Computed values

Task: estimate the revPBE0 result for CuAuCdGeTe4 (space group I-4).
Answer: calculated min. direct gap 0.965 eV

Task: estimate the r2SCAN+rVV10 result for NaNCO (space group R3m) (at 5 GPa).
Answer: mean atomic volume 12 Å3/atom
In the lab, NaNCO (R3m) at ambient pressure shows a volume of 13.93 Å³/atom (diffraction).

Task: estimate the r2SCAN meta-GGA result for ordered Ga0.4Al0.6P (space group Imm2).
Answer: Voigt–Reuss–Hill shear modulus 54.41 GPa, Hill Young's modulus E_H 135.8 GPa, Poisson's ratio from the Hill-averaged bulk and shear moduli 0.248, Vickers hardness H_V from an empirical formula 8.215 GPa and polycrystalline longitudinal sound velocity 7.290 km s⁻¹

Q: What does DFT (PBEsol) give for BiSbO3 (space group Pna21) (+1.5% uniaxial strain along [100])?
A: The ΔE vs. the undeformed cell is 0.729 meV per atom and the σ_uniaxial (tensile > 0) is 0.918 GPa.

Q: What does DFT (PBEsol) give for NaLaHf2O6 (space group R3)?
A: The calculated band-gap energy is 4.2 eV.

Q: What does r2SCAN meta-GGA give for Na2GeN2 (space group I4/mmm) (+0.75% biaxial strain in the (100) plane)?
A: The ΔE vs. the undeformed cell is 0.716 meV per atom and the average in-plane stress (tensile positive) is 0.923 GPa.

Q: What does OFR2 give for WPt3 (space group Pm-3m) (on the lattice of WNi3)?
A: The calculated band-gap energy is 0.0 eV.

Task: estimate the r2SCAN meta-GGA result for RbLiHgF6 (space group P312).
Answer: mean atomic volume 17 Å3/atom

Task: estimate the r2SCAN meta-GGA result for Cu2SnTe3 (space group Imm2).
Answer: longest Cu bond length in the first coordination shell 2.587 Å

Task: estimate the DFT (PBEsol) result for ordered Ga0.5Al0.5As (space group Pmc21).
Answer: lowest optical-branch frequency at the BZ center (negative for an imaginary mode) 54.86 1/cm, lattice thermal conductivity (κ_xx + κ_yy + κ_zz)/3 at 300 K 29.89 W/m-K and average κ_L at 300 K (isotopically pure) 30.24 W/m-K
In the lab, Ga0.5Al0.5As (alloy, F-43m) shows a thermal conductivity of 11 W/(m K) (alloy).

Task: estimate the PET-OMAD-S (machine-learned potential) result for ordered Rb0.5Cs0.25K0.25AgTe (space group C2/m).
Answer: mean atomic volume 34 Å3/atom

Q: What does HSE06 hybrid DFT give for MgCo6P4 (space group P-6m2)?
A: The ΔE_f is -0.4 eV atom⁻¹.

Task: estimate the DFT (PBEsol) result for barium titanium sulfide (space group Cmmm).
Answer: ΔE_f -1.7 eV atom⁻¹

Task: estimate the r2SCAN+D3(BJ)-ATM result for NbTiC2 (space group P4/mmm).
Answer: density of states N(E) averaged over approximately E_F ± 0.2 eV 0.302 states/eV per atom, average Fermi velocity 6.691 10⁵ m/s, Drude plasma energy ħω_p averaged over directions 6.095 eV, unscreened plasma energy in the basal plane 6.037 eV, Drude plasma energy ħω_p along the c axis 6.210 eV and ⟨ρλ⟩ (orientational average) 9.612 10⁻¹⁶ Ω m²

Task: estimate the DFT-LDA result for Ni3Ag (space group C2/m).
Answer: density of states N(E) averaged over approximately E_F ± 0.4 eV 1.398 states/eV per atom, DOS spin polarization near E_F -60.49 % and largest local magnetic moment (spin contribution) 0.651 μ_B

Task: estimate the PET-OMAD-S (machine-learned potential) result for AuRhCu2 (space group P4/mmm) (remark: doubtful: it relaxed to a cell whose proportions differ from the given one's by over 8%; without LO-TO splitting).
Answer: highest-frequency Γ mode without LO–TO splitting 227 1/cm

Q: What does DFT (PBEsol) give for BaCoIrO6 (space group P312)?
A: The ΔE_f is -1.4 eV atom⁻¹.

Q: What does r2SCAN meta-GGA give for TiTaCr4 (space group F-43m) (+2% biaxial strain in the (110) plane)?
A: The density of states N(E) averaged over approximately E_F ± 0.2 eV is 0.580 states/eV per atom, the ΔE vs. the undeformed cell is 12.03 meV per atom and the average in-plane stress (tensile positive) is 6.954 GPa.

Task: estimate the HSE06 hybrid DFT result for Sc3HfCu2 (space group P4/mmm).
Answer: calculated band-gap energy 0.0 eV

Q: What does DFT (PBEsol) give for ordered Hg0.5Zn0.5S0.5Te0.5 (space group I212121) (+1.5% uniaxial strain along [001], other dimensions held)?
A: The ΔE vs. the undeformed cell is 1.307 meV per atom and the σ_uniaxial (tensile > 0) is 1.057 GPa.

Task: estimate the SCAN result for Co3Rh (space group Pm-3m) (on the lattice of Ir3Rh).
Answer: density of states N(E) averaged over approximately E_F ± 0.2 eV 0.907 states/eV per atom, average Fermi velocity 3.776 10⁵ m/s, DOS spin polarization near E_F -65.26 % and largest local magnetic moment (spin contribution) 2.137 μ_B

Q: What does r2SCAN meta-GGA give for D022 VNi3?
A: The mean atomic volume is 11 Å3/atom.
In the lab, it shows a volume of 11.14 Å³/atom (diffraction).

Task: estimate the r2SCAN meta-GGA result for ordered Sc0.5Ga0.125Al0.375N (space group R3m).
Answer: directionally averaged hole effective mass (harmonic mean) 0.547 m0

Task: estimate the r2SCAN+rVV10 result for TaPtSi (space group P63mc).
Answer: ΔE_f -0.6 eV atom⁻¹